Simulation summary

Within rev-vdW-DF2, VNbO5 in P4/nmm (-0.75% uniaxial strain along [100]) is found to have a hole mass (harmonic mean over directions) of 2.370 m_e, an energy relative to the unstrained cell of 0.319 meV/atom and a uniaxial stress, positive in tension of -1.002 GPa. NaH2I in P21/m, #11 was studied in SCAN+rVV10 (remark: doubtful), where its hole mass (harmonic mean over directions) equals 1.288 m_e. Within WC, BaZnGe2O6 in R-3, #148 (remark: doubtful) is found to have a hole mass (harmonic mean over directions) of 1.838 m_e. bismuth oxyselenide (Bi2O2Se) in I4/mmm, #139 (uniaxially strained by +1.5% along [100]) was studied in LAK, where its hole mass (harmonic mean over directions) equals 0.563 m_e, its energy relative to the unstrained cell equals 1.588 meV/atom and its uniaxial stress, positive in tension equals 1.822 GPa. In experiments on unstrained Bi2O2Se (I4/mmm), the hole mass is 0.3 m_e (single crystal, transverse, ARPES). Within rVV10, C8H18N2Te4 in C2/m (-1.5% biaxial strain in the (100) plane) is found to have a hole mass (harmonic mean over directions) of 1.008 m_e, an energy relative to the unstrained cell of 0.055 meV/atom and a mean in-plane stress, positive in tension of -0.127 GPa. Within r2SCAN meta-GGA, Cs3NaSe4 in Immm, #71 is found to have a hole mass (harmonic mean over directions) of 1.153 m_e. Within HISS, Cu2MnHfS4 in Fmm2, #42 (remark: doubtful) is found to have a hole mass (harmonic mean over directions) of 1.477 m_e. Within DFT (PBEsol), zinc-blende beryllium sulphide (-1.5% (111) biaxial strain) is found to have a hole mass (harmonic mean over directions) of 0.450 m_e, an energy relative to the unstrained cell of 4.836 meV/atom and a mean in-plane stress, positive in tension of -3.676 GPa. NaMg2AlSeS3 in Cm (+1% biaxial strain in the (010) plane) was studied in r2SCAN meta-GGA (remark: doubtful), where its hole mass (harmonic mean over directions) equals 1.857 m_e. Within DFT-LDA, C10H6Se2 in P-1 is found to have a hole mass (harmonic mean over directions) of 2.432 m_e. Within r2SCAN+rVV10, Sr3Sc2O6 in I4/mmm, #139 (shear strain of +4.5% between the [100] and [001] directions) is found to have a hole mass (harmonic mean over directions) of 1.295 m_e. Within DFT (PBEsol), BaHSI in P63mc, #186 (remark: doubtful) is found to have a hole mass (harmonic mean over directions) of 2.612 m_e. Within rev-vdW-DF2, Sn5Ge3O8 in P4mm, #99 (-1.2% (001) biaxial strain) is found to have a hole mass (harmonic mean over directions) of 2.648 m_e, an energy relative to the unstrained cell of 3.083 meV/atom and a mean in-plane stress, positive in tension of -2.314 GPa. Within SCAN, GaAl4Sb5 in I-4m2, #119 is found to have a hole mass (harmonic mean over directions) of 0.158 m_e. InGa4P5 in Cm, #8 was studied in r2SCAN meta-GGA, where its hole mass (harmonic mean over directions) equals 0.250 m_e. Within MGGAC, β-krypton(II) fluoride (2 GPa) is found to have a hole mass (harmonic mean over directions) of 2.018 m_e. Within WC, InGaS3 in P61, #169 (uniaxially strained by -4.5% along [0001]) is found to have a hole mass (harmonic mean over directions) of 1.540 m_e. Within r2SCAN meta-GGA, C6H2Cl2O4 in P21/c, #14 (-1% (001) biaxial strain) is found to have a hole mass (harmonic mean over directions) of 3.366 m_e. Within GLLB-SC, BaSrZrTiO6 in F-43m, #216 (uniaxially strained by +1.5% along [001]) (remark: doubtful) is found to have a hole mass (harmonic mean over directions) of 1.451 m_e. Within TASK, SrCaO2 in R-3m, #166 (-1% (0001) biaxial strain) is found to have a hole mass (harmonic mean over directions) of 0.998 m_e. Within optB88-vdW, NiPtO4 in P-3m1 (-3% uniaxial strain along [0001], other dimensions held) (remark: doubtful: the gap is so narrow that the bands may be inverted) is found to have a hole mass (harmonic mean over directions) of 2.480 m_e. Within mBJ, HfGeN2O in Cc, #9 (-0.5% (001) biaxial strain) is found to have a hole mass (harmonic mean over directions) of 3.464 m_e. Within TASK, Co2BiAsS2 in P21, #4 is found to have a hole mass (harmonic mean over directions) of 0.531 m_e. Sc4As2Se3 in C2/m, #12 was studied in BEEF-vdW (remark: doubtful: the gap is so narrow that the bands may be inverted), where its hole mass (harmonic mean over directions) equals 0.417 m_e. Cs2H2Te in C2/c, #15 (+1% (010) biaxial strain) was studied in HSE06 hybrid DFT (remark: doubtful), where its hole mass (harmonic mean over directions) equals 2.044 m_e. Within r2SCAN meta-GGA, ScGaO3 in P63/mmc, #194 (constrained to the ScInO3 lattice) is found to have a hole mass (harmonic mean over directions) of 0.627 m_e. Within DFT (PBEsol), Sr2TeSeV4O16 in C2/m (remark: doubtful) is found to have a hole mass (harmonic mean over directions) of 2.928 m_e. tetrachlorosilane (SiCl4) in I-43m, #217 (0.5 GPa) was studied in MN15-L, where its hole mass (harmonic mean over directions) equals 2.143 m_e. Within DFT (PBEsol), SrMgO4 in C2, #5 is found to have a hole mass (harmonic mean over directions) of 1.776 m_e and a median energy of the optical transitions of 9.454 eV. Within r2SCAN meta-GGA, BaCu3InS4 in Ama2, #40 is found to have a hole mass (harmonic mean over directions) of 0.952 m_e and a median energy of the optical transitions of 5.242 eV. Within DFT (PBEsol), Na2InAlSe4 in I-4, #82 is found to have a hole mass (harmonic mean over directions) of 0.546 m_e, a shear modulus (Hill average) of 7.76 GPa, a Young's modulus (Hill average) of 21.19 GPa, an elastic constant C11 of 57.08 GPa and an elastic constant C12 of 24.76 GPa. Within rMS-RPBEl, RuFeP4 in P2/m (+2% biaxial strain in the (001) plane) (remark: doubtful) is found to have a hole mass (harmonic mean over directions) of 0.371 m_e.